Simulation summary

| Formula | Space group | Case | Functional | Remark | Result | expt. |
|---|---|---|---|---|---|---|
| YPd3Au4 | Immm | (100) slab, t_film = 9.9 Å | vdW-DF-cx | doubtful: it includes the strain energy of another functional's geometry | surface energy σ 1.75 J m⁻² | - |
| Ca3Tl4Al2 | C2/m | - | DFT-LDA | - | DOS within ~0.4 eV of EF 0.410 states/eV per atom | - |
| Ca3Cu2 | P4/mbm | Y substituting for Ca (6-fold site), 1 in 18 | DFT (PBEsol) | - | substitution energy -0.14 eV | - |
| PbSn2Te3 | Immm | - | DFT (r2SCAN) | - | E_f -0.34 eV per atom | - |
| CsCrTe2 | C2/m | - | DFT-LDA | - | maximum local spin moment 3.101 μB | - |
| K3WS4 | I-43m | (001) slab, t_film = 11.4 Å | DFT (PBEsol) | doubtful | DOS within ~0.2 eV of EF 0.716 states/eV per atom | - |
| BaScAuTe3 | P21/m | (110) slab, t_film = 11.5 Å | rev-vdW-DF2 | doubtful: it includes the strain energy of another functional's geometry | surface energy σ 0.50 J m⁻² | - |
| Ag4CdGe2S7 | Cc | - | hybrid DFT (HSE06) | - | a 17.62 Å; cell parameter along the b axis 6.899 Å; c 10.62 Å; conventional unit-cell parameter β 93.61 ° | a = 17.436, b = 6.833, c = 10.535 Å (on the paper's own axes) |
| Li6Nb2O7 | P-1 | - | DFT-LDA | doubtful: it includes the strain energy of another functional's geometry | E_f -2.55 eV per atom | - |
| As2Se3 | P-3m1 | isolated sheet, 2 layers thick | r2SCAN+D3(BJ) | - | hole effective mass (harmonic mean over directions) 0.340 mₑ | - |
| Heusler ZrNi2In | - | (110) slab, t_film = 6.6 Å | MS-PBEl | - | electron work function 3.83 eV | - |
| PdAg2 | Pnma | neutral silver vacancy (V_Ag) (site 1 of 2), 36-site supercell | SOGGA | - | DOS within ~0.4 eV of EF 0.397 states/eV per atom | - |
| Ga3Al3Sb2PAs3 | Cm | - | DFT (PBEsol) | - | volume 24.2 Å³ per atom | - |
| Ti4GaAlN2 | P-6m2 | (11-20) slab, t_film = 5.9 Å | DFT (r2SCAN) | - | DOS within ~0.2 eV of EF 0.609 states/eV per atom | - |
| LaCo2B2 | I4/mmm | (100) slab, t_film = 7.1 Å | PET-MAD-S 1.6 (machine-learned potential) | - | surface energy σ 2.29 J m⁻² | - |
| Hg2Al5In3Sb8Te2 | Pm | - | DFT (r2SCAN) | - | mean separation ⟨d⟩ between indium and its 4 closest neighbors 2.816 Å; mean separation ⟨d⟩ between aluminum and its 4 closest neighbors 2.694 Å | - |
| In2S2Te | I41md | substitutional phosphorus on the sulfur site (P_S), 1 out of 12 | hybrid DFT (HSE06) | - | computed occupied-unoccupied gap 0.000 eV | - |
| NiPdIr4Si4 | C2/m | - | hybrid DFT (HSE06) | - | computed Eg 0.00 eV | - |
| U3O8 | P-62m | (10-10) surface, 5.9 Å film | LDA+U | - | maximum local spin moment 1.427 μB | - |
| La4Sc | I4/mmm | - | DFT (PBEsol) | - | E_f 0.03 eV per atom | - |
| Mn2Ag2AlS6 | C2/m | (010) surface, 15.2 Å film | DFT (PBEsol) | - | surface energy σ 0.56 J m⁻² | - |
| CdZn3Se4 | P-4m2 | substitutional sulfur on the selenium site (S_Se) (next to 4 Zn), 1 out of 16 | hybrid DFT (HSE06) | - | computed widest DOS gap near the Fermi level EF 2.043 eV; computed occupied-unoccupied gap 2.043 eV | CdZn3Se4 (alloy, F-43m): band gap = 2.46 eV (film, 15 K, photoluminescence) |
| MgIrRhAl | F-43m | neutral magnesium vacancy (V_Mg), 32-site supercell | mBEEF | - | DOS within ~0.4 eV of EF 0.396 states/eV per atom | - |
| Ag6InAl | R-3 | - | r2SCAN+SOC | - | volume 18.2 Å³ per atom | - |